Computed values

monoclinic RbPI6 (C2/m) was studied in GGA-PBEsol (remark: without LO-TO splitting), where its highest Γ-point phonon frequency equals 233 1/cm.
Within HSEsol, monoclinic Ca2PbWO6 (C2/m) is found to have a bulk modulus B of 119 GPa.
rhombohedral CsNbI6 (R-3m) was studied in SCAN+rVV10, where its conduction-band effective mass equals 0.48 m₀.
tetragonal Mn4Fe3Ni (P4/mmm) was studied in MACE-MPA-0 (machine-learned potential), where its cell volume per atom equals 12 Å³ per atom.
Within r²SCAN, orthorhombic ordered Sn0.5Si0.5HfO4 (Immm) is found to have a calculated direct band gap of 2.771 eV.
Within vdW-DF-cx, orthorhombic Cs2TeS2 (Cmc2_1) is found to have an E_f of -1.0 eV per atom.
Within PBEsol+SOC, rhombohedral LiFePb2O6 (R3) is found to have a net magnetization of 0.1 Bohr magnetons per atom.
cubic LiIrGa2 (Fm-3m) was studied in optB88-vdW (remark: doubtful: it includes the strain energy of another functional's geometry), where its E_f equals -0.4 eV per atom.
orthorhombic BaScAgSe3 (Cmcm) was studied in PET-OMAD-S (machine-learned potential), where its E_f equals -1.4 eV per atom.
tetragonal Ga5NP4 (I-4) was studied in GGA-PBEsol (remark: without LO-TO splitting), where its highest Γ-point phonon frequency equals 536 1/cm.
ZnO (P42/mnm) was studied in PBEsol+D3(BJ), where its calculated energy band gap equals 0.7 eV. As measured, ZnO (P63mc) has a band gap of 3.4 eV.
tetragonal GaAl4N2P3 (I-4m2) (-1.6% biaxial strain in the (001) plane) was studied in HISS+SOC, where its cell volume per atom equals 15 Å³ per atom.